Computed values

crystal, space group, case, functional, remark, volume [Å³ per atom], lab value
orthorhombic HgO, -, +0.75% axial strain in the [100] direction, r2SCAN+rVV10, -, 16.1, unstrained HgO (Pnma): volume 16.07 Å³/atom (diffraction)
tetragonal GaRh8, I4/mmm, -, DFT-r2SCAN, -, 13.8, -
tetragonal CoIr9Ru2, P4/mmm, biaxially strained by -1.2% in the (001) plane, PET-OMat-S (machine-learned potential), -, 13.9, -
Sn4SiCGe4, P1, at 3 GPa, DFT-PBEsol, -, 22.8, -
tetragonal PbPt6Ta, P4/mmm, -, DFT-HSE06, -, 16.3, -
tetragonal Al3GaPd4La2, P-4m2, -, DFT-r2SCAN, -, 19.7, -
CeWO4, C2/c, -, DFT-PBEsol, -, 12.7, -
orthorhombic Ni6NbTi5, Immm, -, r2SCAN+rVV10, -, 13.3, -
tetragonal Pt2MoCrTi4, P4/mmm, -, DFT-r2SCAN, "doubtful: the cells may be in different spin or electronic states, so their differences needn't come from the stated change", 15.1, -
trigonal LuBaP2O8, P-3m1, biaxially strained by +2% in the (0001) plane, DFT-r2SCAN, -, 16.0, -
trigonal Sn3V2S2Se8, P3m1, -, rev-vdW-DF2, -, 23.2, -
trigonal PbSr5Se6, P-31m, -, r2SCAN0, -, 30.8, -
SC16 GaAs, Pa-3, -, DFT-HSE06, -, 21.1, GaAs (F-43m): volume 22.59 Å³/atom (diffraction)
C14H24N2NiO15P4, C2/c, -2% biaxial strain in the (001) plane, r2SCAN+rVV10, -, 9.0, "unstrained C14H24N2NiO15P4 (C2/c): volume 9.56 Å³/atom (293 K, diffraction)"
orthorhombic CuPtCo2, Pmmm, -, EAM (force field), -, 11.9, -
tetragonal HgPb3Te4, P4/mmm, P = 8 GPa, DFT (LDA), -, 27.3, -
rhombohedral Ge2STe, R3m, biaxially strained by +0.75% in the (0001) plane, DFT-PBEsol, -, 22.6, -
tetragonal Zn2AuMgGe, I4mm, -, DFT-HSE06, -, 18.0, -
triclinic Al2Ga3InAs2Sb4, P1, -1% axial strain in the [010] direction, DFT-HSE06, -, 27.7, -
MgZn5Se2Te4, P3m1, +0.75% uniaxial strain along [1-100], DFT-r2SCAN, -, 27.5, -
Y3Pt2Hg3, P-62m, -, DFT (LDA), -, 21.1, -
Ta2MnPd9, I4/mmm, -2.4% uniaxial strain along [100], DFT-PBEsol, not the ground state, 14.6, -
rhombohedral ErOF, R-3m, -, DFT-PBEsol, -, 12.8, -
orthorhombic BiIn2Se, Cmmm, -, DFT-PBEsol, -, 27.3, -